Simulation summary

Calculations on hexagonal Hf₃GeN₂ (space group #194) with MACE-MPA-0 (machine-learned potential) yield a cell volume per atom of 14 Å³/atom.
With PBEsol, we obtain for rhombohedral Au₂Cu₂AgNi₃ (space group #160) an electronic DOS in a window of about ±0.2 eV centered on the Fermi energy of 0.844 states/eV per atom.
With MACE-MPA-0 (machine-learned potential), we obtain for MnRh2Pb4 (space group P4/mmm) (remark: not the ground state) a formation enthalpy of 0.1 eV per atom.
Calculations on orthorhombic NiPtFe₄ (space group #65) (biaxially strained by +1.6% in the (001) plane) with PBEsol yield a calculated electronic band gap of 0.0 eV.
With HSE06, we obtain for monoclinic BaAs₂O₆ (space group #15) (uniaxial strain ∥ [001]: -0.75%) a calculated electronic band gap of 5.1 eV.
With PBEsol, we obtain for tetragonal Pd₃Pt₂ (space group #139) an electronic DOS in a window of about ±0.2 eV centered on the Fermi energy of 1.945 states/eV per atom, a modulus of rigidity (Hill average) of 64.10 GPa, an E_Hill of 176.5 GPa, a stiffness matrix element C11 of 345.7 GPa, a stiffness matrix element C12 of 166.0 GPa and a stiffness matrix element C13 of 209.4 GPa.
With WC, we obtain for cubic MoTa₂Ti (space group #225) an electronic DOS in a window of about ±0.2 eV centered on the Fermi energy of 1.502 states/eV per atom and a Fermi-surface average of vF of 4.424 10⁵ m/s.
With PET-MAD-S 1.6 (machine-learned potential), we obtain for tetragonal NaKPo (space group #129) a modulus of rigidity (Hill average) of 9.06 GPa, an E_Hill of 22.83 GPa, a stiffness matrix element C11 of 31.53 GPa, a stiffness matrix element C12 of 4.65 GPa, a stiffness matrix element C13 of 11.33 GPa and a stiffness matrix element C33 of 24.42 GPa.
With r2SCAN, we obtain for monoclinic Sc₂Ge₂O₇ (space group #12) (P = 9 GPa) (remark: doubtful) a harmonic average of the effective mass of holes over crystal directions of 2.298 mₑ.
Calculations on hexagonal Co₃Rh (space group #187) (uniaxial strain ∥ [0001]: +0.5%) with PBEsol yield a net magnetization of 1.4 μB per atom.
With PBEsol, we obtain for cubic PbSe (space group #221) (P = 4 GPa) a Fermi-surface average of vF of 5.883 10⁵ m/s.
Calculations on monoclinic ZnCd₃Mg₂O₆ (space group #10) (uniaxial strain ∥ [010]: -1%) with PBE0@PBE yield a calculated electronic band gap of 2.2 eV.
With RS-DDH, we obtain for cubic In₂Si₂O₇ (space group #227) (P = 15 GPa) a calculated electronic band gap of 5.0 eV.
With HSE06, we obtain for VSn2TaO8 (space group Immm) a cell volume per atom of 12 Å³/atom.
With TASK, we obtain for CoZrF6 (space group I4/m) a net magnetization of 0.4 μB per atom.
With MACE-MPA-0 (machine-learned potential), we obtain for Ba3Ga2Ge2 (space group Immm) (remark: without LO-TO splitting) a highest Γ-point phonon frequency of 179 cm^-1.
Calculations on monoclinic MnTiO₄ (space group #14) (biaxially strained by -2% in the (001) plane) with SevenNet-0 (machine-learned potential) yield a cell volume per atom of 10 Å³/atom.
With rev-vdW-DF2, we obtain for rhombohedral NbS₂ (space group #166) a cell volume per atom of 20 Å³/atom.
With HSE06+D3, we obtain for triclinic C₆H₂B₂Cl₂O₄ (space group #2) a cell volume per atom of 14 Å³/atom. As measured, it has a volume of 13.04 Å³/atom (100 K, diffraction).
Calculations on tetragonal Zn₂PtMn (space group #123) (P = 2.5 GPa) with CHGNet 0.3.0 (machine-learned potential) yield a cell volume per atom of 14 Å³/atom.
Calculations on tetragonal Pb₉SnSi₂ (space group #115) with PBEsol yield a cell volume per atom of 37 Å³/atom.
With PBEsol, we obtain for tetragonal BiYO₄ (space group #141) (biaxially strained by -1.6% in the (001) plane) a cell volume per atom of 15 Å³/atom.
Calculations on rhombohedral CH₆F₆N₃As (space group #166) with rVV10 yield a cell volume per atom of 10 Å³/atom.
With r2SCAN, we obtain for tetragonal InCdAg₆ (space group #123) a density ρ of 10.00 g/cm³, an average distance from each atom to its closest neighbor of 2.941 Å, an a-axis length of 4.164 Å, a c of 8.369 Å and an average distance from the In site to its 12 nearest neighbors of 2.958 Å.